First-principles data

Task: estimate the HSE06 result for mullite-type Bi2Fe4O9 (remark: not the ground state).
Answer: computed largest spacing between adjacent energy levels near the Fermi level 2.865 eV, computed occupied-unoccupied gap 2.865 eV and maximum local spin moment 4.188 Bohr magnetons
Experiment gives it an optical gap of 2.13 eV (mullite-type, powder, direct transition, calcined above 873 K, diffuse reflectance) and an ordered moment of 3.73 μB (single crystal, for Fe, 15 K, single-crystal neutron diffraction).

Task: estimate the HISS result for the point defect S_{O} (2-fold site) in Co1 H6 K2 O8 P2 (No. 12) (on 1 of 16 sublattice sites).
Answer: computed largest spacing between adjacent energy levels near the Fermi level 5.986 eV, computed occupied-unoccupied gap 5.986 eV, total spin moment m_s of the cell 6 Bohr magnetons and maximum local spin moment 2.746 Bohr magnetons

Task: estimate the HSE06 result for the point defect v_{Te}^× (site 1 of 4) in Ge3 S1 Te2 (No. 1) (periodic cell with 48 atoms).
Answer: computed largest spacing between adjacent energy levels near the Fermi level 0.364 eV and computed occupied-unoccupied gap 0.000 eV

Q: What does HSE06 give for Ge2 Si4 Sn1 (No. 44)?
A: The computed largest spacing between adjacent energy levels near the Fermi level is 0.591 eV and the computed occupied-unoccupied gap is 0.591 eV.

Task: estimate the DD-RSH-CAM result for the point defect Hf_{Zr} in K2 Li2 Te4 Zr1 (No. 5) (on 1 of 4 sublattice sites).
Answer: computed largest spacing between adjacent energy levels near the Fermi level 2.995 eV and computed occupied-unoccupied gap 2.995 eV

Task: estimate the HSE06 result for Ti substituting for Zn in spinel ZnGa2O4 (Fd-3m) (25% Ti) (remark: doubtful: the moment doesn't fit the electron count, so bands are partly filled on this k-mesh).
Answer: computed largest spacing between adjacent energy levels near the Fermi level 3.963 eV, computed occupied-unoccupied gap 0.000 eV, total spin moment m_s of the cell 1.75 Bohr magnetons and maximum local spin moment 1.495 Bohr magnetons

Task: estimate the HSE06 result for the point defect Cl_{Se} in a sheet of platinum diselenide (12.5% Cl doping).
Answer: computed largest spacing between adjacent energy levels near the Fermi level 1.310 eV and computed occupied-unoccupied gap 0.000 eV

Q: What does SCAN+rVV10 give for As1 B1 Ga1 P1 (No. 160) (at a (0001) biaxial strain of -1.2%, indices referred to the ordered structure's axes)?
A: The computed largest spacing between adjacent energy levels near the Fermi level is 0.779 eV and the computed occupied-unoccupied gap is 0.779 eV.

Task: estimate the HSE06 result for As substituting for Bi (site 2 of 2) in SrBiO3 (C2/c) (1 in 8).
Answer: computed largest spacing between adjacent energy levels near the Fermi level 1.375 eV and computed occupied-unoccupied gap 1.375 eV

Q: What does PBEsol give for vanadium incorporated on the titanium sublattice in zinc hexafluorotitanate (No. 163) (on 1 of 6 sublattice sites)?
A: The computed largest spacing between adjacent energy levels near the Fermi level is 3.119 eV and the computed occupied-unoccupied gap is 0.000 eV.

Q: What does HISS give for the point defect v_{Na}^× (site 2 of 2) in Br6 Mn1 Na2 Pb1 (No. 146) (periodic cell with 30 atoms)?
A: The computed largest spacing between adjacent energy levels near the Fermi level is 3.891 eV, the computed occupied-unoccupied gap is 0.000 eV, the total spin moment m_s of the cell is 14 Bohr magnetons and the maximum local spin moment is 4.694 Bohr magnetons.

Task: estimate the HSE06+D3(BJ) result for the point defect Bi_{Te} (site 2 of 2) in Ga8 S1 Se5 Te2 (No. 1) (on 1 of 4 sublattice sites).
Answer: computed largest spacing between adjacent energy levels near the Fermi level 0.382 eV and computed occupied-unoccupied gap 0.000 eV